{"compound": "orthorhombic Mo₃C", "space_group": "No. 71", "method": "r2SCAN meta-GGA", "mean atomic volume [Å3/atom]": 13.3}
{"compound": "orthorhombic tridymite (SiO₂)", "space_group": "No. 20", "system": "ε = -3% along [001], all other strain components zero", "method": "MACE-MPA-0 (machine-learned potential)", "strain-induced change in total energy [meV/atom]": 3.518, "applied uniaxial stress (σ > 0 for tension) [GPa]": -2.343}
{"compound": "BaPb2N2", "space_group": "P-3m1", "system": "on the lattice of BaCd2N2", "method": "BEEF-vdW", "lowest Γ-point phonon frequency excluding acoustic modes (imaginary reported as negative) [cm^-1]": 87.08}
{"compound": "tetragonal AgCa₂", "space_group": "No. 140", "method": "DFT (PBEsol)", "enthalpy of formation [eV/atom]": -0.23}
{"compound": "orthorhombic Mn₂B₂Si", "space_group": "No. 65", "method": "DFT (PBEsol)", "mean atomic volume [Å3/atom]": 8.3}
{"compound": "cubic C", "space_group": "No. 227", "system": "under uniaxial strain of -2.4% in the [111] direction", "method": "AIREBO (force field)", "mean atomic volume [Å3/atom]": 5.5, "experimental value": "unstrained C (Fd-3m): volume = 5.67 Å³/atom (diffraction)"}
{"compound": "MgZn3Te4", "space_group": "P-43m", "system": "+3% biaxial strain in the (110) plane", "method": "DFT (PBEsol)", "remark": "doubtful", "average ε_∞": 8.267, "n_∞ (orientational average)": 2.875}
{"compound": "TiSnS2Se2", "space_group": "Pm", "method": "optB88-vdW", "average DOS within approximately ±0.2 eV of the Fermi level [states/eV per atom]": 0.251}
{"compound": "NaICl2", "space_group": "C2/c", "system": "+2% biaxial strain in the (001) plane", "method": "HSE06 hybrid DFT", "remark": "without LO-TO splitting", "top zone-centre optical mode [cm^-1]": 270}
{"compound": "hexagonal GaZr₂N", "space_group": "No. 194", "method": "PET-OMAD-S (machine-learned potential)", "bulk modulus B_0 [GPa]": 139}
{"compound": "LaSc4", "space_group": "I4/mmm", "system": "+2.4% uniaxial strain along [001]", "method": "DFT (PBEsol)", "mean atomic volume [Å3/atom]": 25.8}
{"compound": "AgHTe", "space_group": "P21/m", "method": "r2SCAN meta-GGA", "bulk modulus B_0 [GPa]": 18}